[PET-MAD-S 1.6 (machine-learned potential)] orthorhombic BAlNSb [Pmm2, #25] (remark: without LO-TO splitting): highest-frequency Γ mode without LO–TO splitting = 844 cm⁻¹
[r²SCAN] hexagonal CaAlGe [P-6m2, #187] (remark: without LO-TO splitting): highest-frequency Γ mode without LO–TO splitting = 380 cm⁻¹
[PBEsol] rorisite (CaFCl) [P4/nmm] (remark: without LO-TO splitting): highest-frequency Γ mode without LO–TO splitting = 340 cm⁻¹
[RPBE] cubic ordered Ga0.75Al0.25N [P-43m, #215], +1.6% (001) biaxial strain (remark: without LO-TO splitting): highest-frequency Γ mode without LO–TO splitting = 660 cm⁻¹
[PET-OMat-S (machine-learned potential)] orthorhombic CsLuCuO3 [Imm2, #44] (remark: without LO-TO splitting): highest-frequency Γ mode without LO–TO splitting = 587 cm⁻¹
[PBEsol] tetragonal ThRu2Ge2 [I4/mmm, #139], uniaxial strain ∥ [110]: +1.6%, transverse dimensions constant (remark: without LO-TO splitting): highest-frequency Γ mode without LO–TO splitting = 285 cm⁻¹
[PBEsol] orthorhombic tridymite (SiO2) [C2221, #20], +3% uniaxial deformation along [010] (remark: without LO-TO splitting): highest-frequency Γ mode without LO–TO splitting = 1236 cm⁻¹ [measured: unstrained SiO2 (P42/mnm): highest zone-centre phonon = 966.2 cm⁻¹ (Raman)]
[LDA] rhombohedral PbHgS2 [R-3m, #166], at 2 GPa (remark: without LO-TO splitting): highest-frequency Γ mode without LO–TO splitting = 251 cm⁻¹
[PET-OMat-S (machine-learned potential)] monoclinic Hf3Si3N8 [Pm, #6] (remark: without LO-TO splitting): highest-frequency Γ mode without LO–TO splitting = 977 cm⁻¹
[PBE] wurtzite InN, -0.75% (10-10) biaxial strain (remark: without LO-TO splitting): highest-frequency Γ mode without LO–TO splitting = 551 cm⁻¹ [measured: InN (F-43m): highest zone-centre phonon = 457 cm⁻¹ (film, Raman scattering)]
[vdW-DF2] wurtzite GaN [P63mc, #186] (remark: without LO-TO splitting): highest-frequency Γ mode without LO–TO splitting = 615 cm⁻¹ [measured: highest zone-centre phonon = 692 cm⁻¹ (300 K, inelastic x-ray scattering)]
[LDA] fluorite-type CoSi2 [Fm-3m], +1.6% biaxial strain in the (001) plane (remark: without LO-TO splitting): highest-frequency Γ mode without LO–TO splitting = 363 cm⁻¹
[PBEsol] Au2S [Pn-3m], at 1.5 GPa (remark: without LO-TO splitting): highest-frequency Γ mode without LO–TO splitting = 419 cm⁻¹
[r2SCAN+D3(BJ)] trigonal WSeTe [P-3m1, #164], +2% (0001) biaxial strain (remark: without LO-TO splitting): highest-frequency Γ mode without LO–TO splitting = 279 cm⁻¹
[Stillinger-Weber (force field)] tetragonal ordered CdS0.5Se0.5 [P-4m2, #115], +4.5% biaxial strain parallel to (001), zero out-of-plane strain (remark: without LO-TO splitting): highest-frequency Γ mode without LO–TO splitting = 346 cm⁻¹
[r²SCAN] Ge5Si [P-3m1], -2% biaxial strain in the (0001) plane (remark: without LO-TO splitting): highest-frequency Γ mode without LO–TO splitting = 415 cm⁻¹
[optB88-vdW] trigonal LiCuFBr [P3m1, #156] (remark: doubtful: it relaxed to a cell whose proportions differ from the given one's by over 8%; without LO-TO splitting): highest-frequency Γ mode without LO–TO splitting = 527 cm⁻¹
[MACE-MPA-0 (machine-learned potential)] rhombohedral CoNiSi2Sb2 [R3m, #160] (remark: without LO-TO splitting): highest-frequency Γ mode without LO–TO splitting = 272 cm⁻¹
[PBEsol] trigonal ordered Hg0.5Zn0.5Te [P3m1, #156], +1.5% uniaxial deformation along [0001] (remark: without LO-TO splitting): highest-frequency Γ mode without LO–TO splitting = 168 cm⁻¹
[PBEsol] tetragonal TaP [I41md, #109] (remark: without LO-TO splitting): highest-frequency Γ mode without LO–TO splitting = 410 cm⁻¹ [measured: highest zone-centre phonon = 411 cm⁻¹ (single crystal, Raman at room temperature)]
[PET-MAD-S 1.6 (machine-learned potential)] cubic Ag2O, +0.75% uniaxial deformation along [110] (remark: without LO-TO splitting): highest-frequency Γ mode without LO–TO splitting = 546 cm⁻¹ [measured: unstrained Ag2O (Pn-3m): highest zone-centre phonon = 540 cm⁻¹ (powder, 300 K, far-infrared absorption)]
[PBE] rhombohedral Mg2AsBr [R3m, #160] (remark: without LO-TO splitting): highest-frequency Γ mode without LO–TO splitting = 332 cm⁻¹
[PET-OMat-S (machine-learned potential)] tetragonal TaRhCo2 [P4/mmm, #123], +1.5% (100) biaxial strain (remark: without LO-TO splitting): highest-frequency Γ mode without LO–TO splitting = 237 cm⁻¹
[PBEsol] TlGaSSe, nanosheet (remark: without LO-TO splitting): highest-frequency Γ mode without LO–TO splitting = 273 cm⁻¹
[PET-MAD-S 1.6 (machine-learned potential)] rhombohedral ordered ZnSe0.5Te0.5 [R3m, #160], -1% (0001) biaxial strain (remark: without LO-TO splitting): highest-frequency Γ mode without LO–TO splitting = 209 cm⁻¹
[MACE-MPA-0+D3(BJ) (machine-learned potential)] rhombohedral AgNa3O2 [R-3m, #166] (remark: without LO-TO splitting): highest-frequency Γ mode without LO–TO splitting = 485 cm⁻¹
[SevenNet-0 (machine-learned potential)] WRe2 [Fmmm] (remark: without LO-TO splitting): highest-frequency Γ mode without LO–TO splitting = 171 cm⁻¹
[PBE] monoclinic ordered Zr0.5Ti0.5O2 [Pc, #7] (remark: without LO-TO splitting): highest-frequency Γ mode without LO–TO splitting = 749 cm⁻¹ [measured: Zr0.5Ti0.5O2 (zirconium titanate, Zr/Ti disordered, Pbcn): highest zone-centre phonon = 790 cm⁻¹ (powder, Raman spectroscopy)]
[PBEsol] trigonal ScInAl2O6 [P-3m1, #164] (remark: without LO-TO splitting): highest-frequency Γ mode without LO–TO splitting = 774 cm⁻¹
[PET-OMat-S (machine-learned potential)] monoclinic ordered Hf0.5Zr0.5O2 [C2/m, #12] (remark: without LO-TO splitting): highest-frequency Γ mode without LO–TO splitting = 753 cm⁻¹
[PBEsol] Fe3Sn [Fm-3m] (remark: without LO-TO splitting): highest-frequency Γ mode without LO–TO splitting = 256 cm⁻¹
[GFN1-xTB (tight binding)] trigonal AgCuCl2 [P3m1, #156], in the unit cell of AgCuBr2 (remark: without LO-TO splitting): highest-frequency Γ mode without LO–TO splitting = 206 cm⁻¹